DFT results

When Cs2RuCl6 (cesium hexachlororuthenate(IV)) in Fm-3m (+1.5% axial strain in the [001] direction) is calculated with PBEsol, the average volume per atom is 28.7 Å3/atom.

We ran PET-OMAD-S (machine-learned potential) on ZrO$_2$ in P4$_2$/nmc, No. 137 (+1% [100] uniaxial strain) and found that its average volume per atom is 11.1 Å3/atom. When unstrained ZrO2 (P42/nmc) is measured, the volume is 11.16 Å³/atom (diffraction).